First-principles data

- Cs6Fe2Cl5F7 (space group P4/mmm): r²SCAN+U+rVV10 largest atomic magnetic moment 4.01 Bohr magnetons, μ_0M_s 0.00 T
- Co2MnWO6 (space group R3): r²SCAN+U mass density 6.85 g/cm³
- ZrNiGa (space group P-62m): DFT (r2SCAN) volumetric elastic modulus 154 GPa, shear modulus of elasticity 84 GPa, Young's modulus E 213 GPa
- Ni3In (space group Pm-3m): DFT (r2SCAN) net magnetization 0.23 Bohr magnetons per atom
- CuSiNS (space group Pca2_1): DFT (PBE) average volume per atom 14.5 Å³ per atom
- La2S3 (space group Pnma): DFT (r2SCAN) optical dielectric constant calculated with r2SCAN 6.90; vs experiment: La2S3 (γ, Th3P4-defect structure, I-43d): electronic permittivity 7
- Ag2Au4S3 (space group P-3m1): r²SCAN+rVV10 average volume per atom 24.6 Å³ per atom
- BiBO3 (space group R3m): hybrid DFT (HSE06) computed Eg 4.25 eV
- K2U2O7 (space group P2_1/m): r²SCAN+rVV10 net magnetization 0.00 Bohr magnetons per atom
- ordered CoGa0.5Al0.5 (space group Fm-3m): DFT (r2SCAN) net magnetization 0.00 Bohr magnetons per atom
- Rb2Hg7 (space group P-3m1): DFT (r2SCAN) shear modulus of elasticity 6 GPa, Young's modulus E 15 GPa
- FeTiO3 (space group Immm): PET-OMat, harmonic (on a structure that the potential relaxed and DFT didn't) lowest zone-center optical phonon frequency (MLIP, imaginary shown as negative) -144 cm⁻¹, highest Γ-point phonon frequency without LO-TO splitting (machine-learning potential) 710 cm⁻¹, lowest phonon frequency at cell-doubling wavevectors from a machine-learning potential (negative if imaginary) -138 cm⁻¹, frequency of the most unstable phonon mode with a machine-learned interatomic potential (negative, or 0 if all modes are stable) -144 cm⁻¹, MLIP maximum phonon frequency 747 cm⁻¹; vs experiment: FeTiO3 (ilmenite, R-3): highest zone-centre phonon 681.7 cm⁻¹ (300 K, Raman spectroscopy)
- RbKMnAl4O9 (space group Cmcm): r²SCAN+U largest atomic magnetic moment 2.62 Bohr magnetons, μ_0M_s 0.00 T, energy by which FM order is favored over the best competing order -2 meV per magnetic atom
- NdYSnS (space group I4_1md): r²SCAN+rVV10 formation energy -1.56 eV atom⁻¹
- Mg2In2Pb (space group I4/mmm): DFT (r2SCAN) net magnetization 0.00 Bohr magnetons per atom
- Ba2LaVO6 (space group Cmc2_1): DFT (PBE) average volume per atom 18.9 Å³ per atom